Simulation summary

C1 Hf4 N3 (space group Pm-3m, #221)
functional: PET-OMat-S (machine-learned potential)
volume per atom: 11.9 Å3/atom

tetragonal perovskite lead(II) titanate
functional: MACE-MPA-0 (machine-learned potential)
volume per atom: 14.4 Å3/atom
observed: volume 12.68 Å³/atom (298 K, diffraction)

Bi1 O6 Sr2 Ta1 (space group P4/mmm, #123)
functional: DFT (PBE)
volume per atom: 15.7 Å3/atom

La3 Sn1 (space group Pm-3m, #221)
functional: r2SCAN meta-GGA
volume per atom: 32.1 Å3/atom
observed: volume 33.65 Å³/atom (diffraction)